Calculated properties

DFT (PBEsol) gives InGaAsSb (Pmm2) (-1.5% biaxial strain in the (001) plane) an atomic volume of 27.9 A^3/atom.
optB88-vdW predicts that SnOS (P2_13) has an atomic volume of 16.8 A^3/atom.
Experiment gives unstrained SiO2 (P3221) a volume of 13.03 Å³/atom (diffraction). Tersoff (force field) gives alpha-quartz SiO2 (+1.2% biaxial strain in the (0001) plane) an atomic volume of 13.9 A^3/atom.
DFT (PBEsol) gives W2MoN3 (P-6m2) (+2% biaxial strain in the (0001) plane) an atomic volume of 10.3 A^3/atom.